1. La2AgAuIn4 (Amm2): PET-OMat-S (machine-learned potential) (remark: without LO-TO splitting) highest phonon wavenumber at q = 0 (without LO–TO splitting) 153 1/cm
2. Ce2CoNiN (#123): MACE-MPA-0 (machine-learned potential) (remark: without LO-TO splitting) highest phonon wavenumber at q = 0 (without LO–TO splitting) 619 1/cm
3. Sr2AuGa (Amm2): hybrid DFT (HSE06) (remark: without LO-TO splitting) highest phonon wavenumber at q = 0 (without LO–TO splitting) 159 1/cm
4. galena (PbS) (Fm-3m), -0.5% biaxial strain in the (110) plane: DFT (PBEsol) (remark: without LO-TO splitting) highest phonon wavenumber at q = 0 (without LO–TO splitting) 81 1/cm; vs measured: unstrained PbS (Fm-3m): highest zone-centre phonon 65.04 cm⁻¹ (300 K, zone-centre TO phonon)